{"formula": "ScIn2GaN4", "sg": "Cmmm", "case": "+2.25% uniaxial strain along [001]", "xc": "DFT (PBE)", "computed lowest direct band-gap energy E_dir [eV]": 0.395}
{"formula": "Si3GeSn2", "sg": "I-4m2", "case": "at 1 GPa", "xc": "DFT (PBE)", "frequency of the lowest Γ-point optical mode (negative values denote imaginary frequencies) [cm^-1]": 63.52}
{"formula": "Cu2CdSnO4", "sg": "I4mm", "xc": "r2SCAN+D3(BJ)", "computed bandgap [eV]": 0.00}
{"formula": "β-Mn2V2O7", "sg": "C2/m", "case": "+2.4% uniaxial strain along [010]", "xc": "DFT (PBEsol)", "atomic volume [Å3/atom]": 12.2, "expt.": "unstrained Mn2V2O7 (C2/m): volume = 12.85 Å³/atom (diffraction)"}
{"formula": "Mg4CdO5", "sg": "I4/mmm", "xc": "SevenNet-l3i5 (machine-learned potential)", "remark": "without LO-TO splitting", "ω_max(Γ) [cm^-1]": 614}
{"formula": "ZrSiTe", "sg": "P4/nmm", "case": "+0.5% biaxial strain in the (100) plane", "xc": "r2SCAN+rVV10", "atomic volume [Å3/atom]": 22.9, "expt.": "unstrained ZrSiTe (P4/nmm): volume = 21.66 Å³/atom (295 K, diffraction)"}
{"formula": "γ-Nb4N3", "sg": "I4/mmm", "xc": "DFT (PBEsol)", "atomic volume [Å3/atom]": 11.6}
{"formula": "SnGeSi6", "sg": "P-42m", "case": "+0.75% uniaxial strain along [110]", "xc": "DFT (PBE)", "avg. transverse strain ε_T [%]": -0.155}
{"formula": "LiPd2FeO4", "sg": "C2/m", "case": "+1% biaxial strain in the (010) plane", "xc": "DFT (PBE)", "longest O–neighbour distance in the first coordination sphere [Å]": 2.035, "strain along the (010) plane normal [%]": -0.675}
{"formula": "Cd2Zn2S3Se", "sg": "P3m1", "case": "+1.5% uniaxial strain along [0001]", "xc": "DFT (PBEsol)", "cell length a [Å]": 3.974, "lattice constant c [Å]": 13.37, "calculated density [g cm⁻³]": 4.820, "mean nearest-neighbour (NN) spacing [Å]": 2.423, "shortest bond length from Se to its first coordination sphere [Å]": 2.446, "longest Se–neighbour distance in the first coordination sphere [Å]": 2.458}
{"formula": "PdPt2Ni", "sg": "Pmmm", "xc": "revPBE", "net spin moment [Bohr magnetons per atom]": 0.43}
{"formula": "GeHf2N4", "sg": "I-42d", "xc": "PET-MAD-S 1.6 (machine-learned potential)", "frequency of the lowest Γ-point optical mode (negative values denote imaginary frequencies) [cm^-1]": 88.72}